tetragonal La2Pd3ZnSb4 [#115]; SOGGA; formation energy -0.81 eV atom⁻¹
TaW2Ru [Fm-3m]; r²SCAN; formation energy 0.12 eV atom⁻¹
tetragonal Ti6CoZn [#139]; r²SCAN (remark: doubtful: it includes the strain energy of another functional's geometry); formation energy -0.12 eV atom⁻¹
CrIr4 [I4/m]; MS0 (remark: doubtful: it includes the strain energy of another functional's geometry); formation energy -0.06 eV atom⁻¹
HfTaZr [I4mm]; r²SCAN; formation energy 0.18 eV atom⁻¹
tetragonal BeCu2ZrS4 [#121]; r²SCAN; formation energy -1.01 eV atom⁻¹
trigonal AgNi8CuSn2 [#156]; mBEEF (remark: doubtful: it includes the strain energy of another functional's geometry); formation energy 0.04 eV atom⁻¹
rhombohedral Zr4N3 [#166]; r²SCAN; formation energy -1.75 eV atom⁻¹
monoclinic TiSn4S8Se2 [#12]; rev-vdW-DF2; formation energy -0.62 eV atom⁻¹
tetragonal WPt4Cu3 [#139]; PET-OMat-S (machine-learned potential); formation energy -0.18 eV atom⁻¹
tetragonal ZrVNi2Ge4 [#99]; BEEF-vdW; formation energy -0.35 eV atom⁻¹
tetragonal AgMn2SbTe4 [#121]; SevenNet-l3i5 (machine-learned potential) (remark: not the ground state); formation energy -0.06 eV atom⁻¹
tetragonal ordered Zr0.5Ti0.5O2 [#119]; MS0; formation energy -3.48 eV atom⁻¹ [lab value: Zr0.5Ti0.5O2 (alloy, Pbcn): formation enthalpy = -3.497 eV/atom (298 K, oxide-melt solution calorimetry)]
orthorhombic Ga2InB2As5 [#44]; GGA-PBEsol; formation energy -0.02 eV atom⁻¹
monoclinic PdOF3 [#12]; MS1 (remark: doubtful: it includes the strain energy of another functional's geometry); formation energy -0.76 eV atom⁻¹
orthorhombic MgZnLa2Al2 [#71]; GGA-PBEsol; formation energy -0.27 eV atom⁻¹